Calculated properties

Calculations on gamma-CsPbI3 (Pnma) with LAK yield a lattice constant a of 9.263 Å, a lattice constant b of 12.672 Å and a lattice constant c of 8.531 Å. Experiment gives it a = 10.455, b = 4.801, c = 17.773 Å (powder X-ray diffraction, on the paper's own axes). With r2SCAN+D3, we obtain for MAX-phase Ti2GaN an isotropic shear modulus of 125 GPa, an isotropic Young's modulus of 305 GPa, an isotropic Poisson's ratio of 0.216, an elastic constant C11 of 340 GPa, an elastic constant C12 of 86.1 GPa and an elastic constant C13 of 110 GPa. With r2SCAN+rVV10, we obtain for InPS4 (I-4, No. 82) a volume of 24 Å³ per atom. In the lab, it shows a volume of 23.87 Å³/atom (diffraction). With AM05, we obtain for eta′-Cu6Sn5 a volume of 17 Å³ per atom. When it is measured, the volume is 17.78 Å³/atom (diffraction). With HSEsol, we obtain for BaNd2CuO5 (P4/mbm, No. 127) (remark: 4f moments left out) a spin moment of Cu of 0.68 μB. With G0W0 from r2SCAN, we obtain for BaPd(IO3)4 (P1, No. 1) (with r2SCAN cell and atomic positions) a calculated least direct gap of 4.15 eV. Measurements on it find a band gap of 1.97 eV (UV-vis diffuse reflectance). Calculations on fluorite-type mercury difluoride with r2SCAN+D3 yield an energy of formation of -1.6 eV per atom. Experiment gives it a formation enthalpy of -405 kJ/mol (298 K). Calculations on layered lithium cobalt dioxide (R-3m, No. 166) with DFT-PBE yield an elastic constant C33 of 217 GPa, an elastic constant C44 of 51.8 GPa and an elastic constant C66 of 122 GPa.